Calculations on LiMnO4Pd2 [Cccm] with hybrid DFT (HSE06) yield a theoretical least direct gap of 2.94 eV and a density of 6.16 g/cm³. With linear response in PBEsol, we obtain for PbTh [Fm-3m] an electron-phonon coupling λ of 0.10. With DFT (r2SCAN), we obtain for CoLi4ScSn2 [R3m] a bulk modulus of 46 GPa. Calculations on O4RhV [P21] with r²SCAN+rVV10 yield a density of 6.02 g/cm³, an energy above competing phases of -49 meV/atom and a cohesive energy of 5.59 eV/atom. With r²SCAN+rVV10, we obtain for Hg3MgSe4 [P-4m2] a shear modulus of 13.5 GPa and a Young's modulus of 37.4 GPa. Measurements on Br4Tc (Pbca) find a volume of 28.38 Å³/atom (157 K, diffraction). With r²SCAN+rVV10, we obtain for Br4Tc [P2/c] a volume of 28.8 Å³/atom. When F6PdZn (R-3) is measured, the density is 4.9 g/cm³ (LiSbF6 type, X-ray). Calculations on F6PdZn [R-3] with r²SCAN+rVV10 yield a density of 5.08 g/cm³, an energy above competing phases of -80 meV/atom and a cohesive energy of 3.36 eV/atom. With hybrid DFT (HSE06), we obtain for F6LiLuRb2 [Fm-3m] a theoretical band gap of 9.22 eV.